Computed values

At the HSE06 hybrid DFT level, Mg3Hg3Se2S4 [Cm, No. 8] shows a density ρ of 5.223 g/cm^3, a mean NN distance of 2.500 Å, an a-axis length of 15.29 Å, a b lattice parameter of 4.182 Å, a cell length c of 9.919 Å and an angle β between the conventional lattice vectors a and c of 105.5 °.

At the MACE-MPA-0 (machine-learned potential) level, In2Al5Sb4As3 [R3m, No. 160] shows a volume of 28.7 Å³/atom.

At the r2SCAN meta-GGA level, Na2ThSb2 [P-3m1, No. 164] shows a lowest optical phonon frequency at Γ (imaginary shown as negative) of 91.04 cm^-1, a direction-averaged optical dielectric constant of 10.25 and an isotropically averaged refractive index n(λ → ∞) of 3.201.

At the PET-MAD-S 1.6 (machine-learned potential) level, Ag3Al5 [Pmm2, No. 25] shows a bulk modulus B of 95 GPa.

According to DFT-LDA, CaCo2Si2 [I4/mmm, No. 139] (ε_[110] = +3%, uniaxial) has a volume of 14.4 Å³/atom.

At the DFT (PBEsol) level, TiAg5 [P4/mmm, No. 123] shows a lowest optical phonon frequency at Γ (imaginary shown as negative) of 63.58 cm^-1, a basal-plane resistivity due to electron-phonon scattering at room temperature of 15.75 μΩ-cm, a phonon resistivity ρph parallel to c at room temperature of 28.16 μΩ-cm, an electron-phonon coupling strength λ of 0.571 and a mean free path le of conduction electrons at room temperature of 9.577 nm.

According to HSEsol+SOC, Zr3TiN [Pm-3m] has a lowest optical phonon frequency at Γ (imaginary shown as negative) of 145.6 cm^-1.

At the rSCAN level, VB3 [R-3m, No. 166] shows an enthalpy of formation of -0.43 eV atom⁻¹.

According to HSE06 hybrid DFT, V2Pd2C [R-3m, No. 166] has a bulk modulus B of 208 GPa.

According to r2SCAN meta-GGA, Li2MgCdBiSb [Pmm2, No. 25] has an average electron effective mass of 0.07 m_0.

According to r²SCAN+D3(BJ)-ATM, Cu2GaAlOSe3 [P1, No. 1] has an enthalpy of formation of -0.84 eV atom⁻¹.

According to DD-RSH-CAM, K4Cu4SeS3 [Imm2] (+2.4% biaxial strain in the (010) plane) has a calculated minimum vertical band gap of 2.088 eV.

According to AM05, Be3CdSeTe3 [R3m, No. 160] has a calculated bandgap energy of 0.95 eV.

According to r2SCAN meta-GGA, In2ScAlAs4 [R3m] (on the lattice of In2GaAlAs4) has a lowest optical phonon frequency at Γ (imaginary shown as negative) of 23.50 cm^-1.

At the OFR2 level, NbS2 [P42/mnm] (at 2.5 GPa) shows an electronic density of states near the Fermi level (within about 0.2 eV) of 0.528 states/eV per atom.

According to r2SCAN meta-GGA, HfTiVN3 [P3m1, No. 156] (+1.6% biaxial (0001) strain at constant perpendicular cell length) (remark: without LO-TO splitting) has a highest Γ-point phonon frequency of 549 cm^-1.

According to HSE06 hybrid DFT, B4AlSb3As2 [Imm2] has a calculated bandgap energy of 0.00 eV.

At the DFT (PBEsol) level, Cu2GeS2Te [Imm2, No. 44] (ε_[010] = +2%, uniaxial) shows a lowest optical phonon frequency at Γ (imaginary shown as negative) of 66.07 cm^-1.

According to DFT-LDA, NbNiGe [F-43m] has a volume of 14.9 Å³/atom.

According to HSE06 hybrid DFT, Cs2Ba2BiSb [P-4m2, No. 115] has a lowest optical phonon frequency at Γ (imaginary shown as negative) of 19.12 cm^-1.

According to HSE06+D3, Se [Cmcm, No. 63] has a calculated minimum vertical band gap of 1.637 eV. As measured, Se (P3221) has a smallest direct gap of 1.95 eV (at an unstated temperature).

At the PET-OMat-S (machine-learned potential) level, TiWCAs [P-6m2, No. 187] shows an enthalpy of formation of -0.48 eV atom⁻¹.

According to PET-MAD-S 1.6 (machine-learned potential), RuCuSn [P4/nmm, No. 129] has a c44 of 75.60 GPa and a polycrystalline Poisson's ratio ν (Hill average) of 0.336.

According to r²SCAN+rVV10, Pt4Pd6LiNi [I4/mmm, No. 139] has a volume of 14.2 Å³/atom.

According to r²SCAN+D3(BJ), Cu2ZrS3 [C2/m, No. 12] (remark: doubtful) has a harmonic average of the effective mass of holes over crystal directions of 1.028 m_0.

At the r2SCAN meta-GGA level, ordered Mg0.25Cd0.75S [R3m, No. 160] shows a calculated minimum vertical band gap of 1.895 eV.

At the PET-OMat-S (machine-learned potential) level, Ga2AsBi [I-42d] shows a c44 of 36.12 GPa, an ω_max(Γ) of the simulation cell of 229.0 cm^-1, a polycrystalline Poisson's ratio ν (Hill average) of 0.238, a longitudinal acoustic velocity (polycrystalline average) of 3.600 km/s, a polycrystalline shear wave velocity of 2.111 km/s and a θD^el of 228.6 K.

According to DD-r²SCANH, Rh2O3(II)-type Ga2O3 (ε_[001] = -1%, uniaxial) has a calculated minimum vertical band gap of 5.668 eV. In the lab, unstrained Ga2O3 (β, C2/m) shows a smallest direct gap of 4.9 eV (ARPES).

According to HSE03, Co2NiAl [P4/mmm, No. 123] has an electronic density of states near the Fermi level (within about 0.2 eV) of 0.312 states/eV per atom, a near-EF spin polarization of -2.21 % and a largest on-site spin moment of 1.994 μ_B.

At the DFT (PBEsol) level, GaAlAsN [R3m] shows an enthalpy of formation of -0.31 eV atom⁻¹.

At the r²SCAN+rVV10 level, Y6P3Te2S [C2/m, No. 12] shows a volume of 24.5 Å³/atom.

At the PET-OMat-S (machine-learned potential) level, AgPdSn [Imm2, No. 44] (remark: without LO-TO splitting) shows a highest Γ-point phonon frequency of 144 cm^-1.